Computed values

1. Ir<sub>3</sub>Sr<sub>2</sub>O<sub>8</sub> (R-3m): SevenNet-0 (machine-learned potential) E<sub>f</sub> -1.46 eV/atom
2. V<sub>2</sub>Mn<sub>2</sub>O<sub>7</sub> (C2/m), (110) face, t<sub>film</sub> = 15.0 Å: DFT-PBEsol ionisation energy 5.17 eV [observed: V2Mn2O7 (phase not stated): ionisation energy = 5.5 eV (film, n-type, undoped, UPS)]
3. CsCl-type SiRu (Pm-3m), (110) face, t<sub>film</sub> = 10.3 Å: DFT-PBEsol vacuum work function 5.01 eV
4. RuNi (R-3m), (11-20) face, t<sub>film</sub> = 5.2 Å: DFT-PBE average nearest-neighbor distance 2.476 Å, slab thickness between the outermost nuclei 3.612 Å, minimum atomic pair distance r<sub>min</sub> 2.475 Å
5. zinc-blende InSb (F-43m), (110) surface, 4.7 Å film: hybrid DFT (HSE06) ionisation energy 5.21 eV [observed: ionisation energy = 4.77 eV (single crystal, (110) face, 300 K, p-type, 5e14 cm-3, photoelectric emission)]
6. SnSSe (P3m1), As-for-S substitution (site 3 of 3), substituted fraction x = 1/12: hybrid DFT (HSE06) calculated max. energy gap near E<sub>F</sub> 0.416 eV, calculated electronic gap between occupied and empty levels 0.000 eV, net spin magnetisation per cell 1 Bohr magnetons, highest spin magnetic moment among all atomic sites 0.269 Bohr magnetons [observed: SnSSe (alloy, P-3m1): band gap = 1.59 eV (nanostructure, diffuse reflectance)]
7. MoTiS<sub>4</sub> (P-6m2), N-for-S substitution (next to 3 Ti), substituted fraction x = 1/16: GFN1-xTB (tight binding) (remark: doubtful: it relaxed to a cell whose proportions differ from the given one's by over 8%) average DOS within approximately ±0.4 eV of the Fermi level 0.332 states/eV per atom
8. AlGa<sub>2</sub>PAs<sub>2</sub> (P3m1), neutral interstitial Cu atom, supercell of 24 atoms: PBE+D3 (remark: doubtful) net spin magnetisation per cell 0.158 Bohr magnetons, highest spin magnetic moment among all atomic sites 0.013 Bohr magnetons